Simulation summary

[r²SCAN+rVV10] CdZn₄Se₄Te in Imm2, at 1 GPa: volume = 24.2 Å³ per atom
[PET-OMAD-S (machine-learned potential)] Si₂CSn in Fmm2, -3% isotropic strain within the (010) plane: volume = 17.7 Å³ per atom
[PET-OMat-S (machine-learned potential)] ZrNiAs in P63/mmc: volume = 16.2 Å³ per atom
[DFT (LDA)] GaAlBP₃ in P3m1: volume = 17.1 Å³ per atom
[DFT (PBEsol)] CdSnPSb in I2₁2₁2₁: volume = 29.4 Å³ per atom
[HSEsol] TiPdAu in I4mm, -1.5% isotropic strain within the (110) plane: volume = 15.1 Å³ per atom
[DFT (PBEsol)] Lu₂O₂Te in P3̄m1, -1% isotropic strain within the (101̄0) plane: volume = 17.2 Å³ per atom
[DFT (r2SCAN)] MgSnZn₂Te₄ in I4̄: volume = 33.7 Å³ per atom
[SevenNet-l3i5+D3(BJ) (machine-learned potential)] MgZnHgO₃ in P2/m: volume = 12.1 Å³ per atom
[r²SCAN+rVV10] TiCoGe in P6̄2m, [112̄0] axis strained uniaxially by -1.2%: volume = 13.3 Å³ per atom
[Tersoff (force field)] Ge (germanium) in C2/m: volume = 24.0 Å³ per atom [measured: Ge (Fd-3m): volume = 22.64 Å³/atom (298 K, diffraction)]
[DFT (PBEsol)] MgLaPt₂Al₂ in P3̄m1: volume = 19.3 Å³ per atom